Simulation summary

PBEsol+U+D3(BJ) predicts that SrCu2O2 (No. 141) (-2% biaxial strain in the (100) plane) has a theoretical band gap of 2.09 eV. As measured, unstrained SrCu2O2 (I41/amd) has a band gap of 3.3 eV.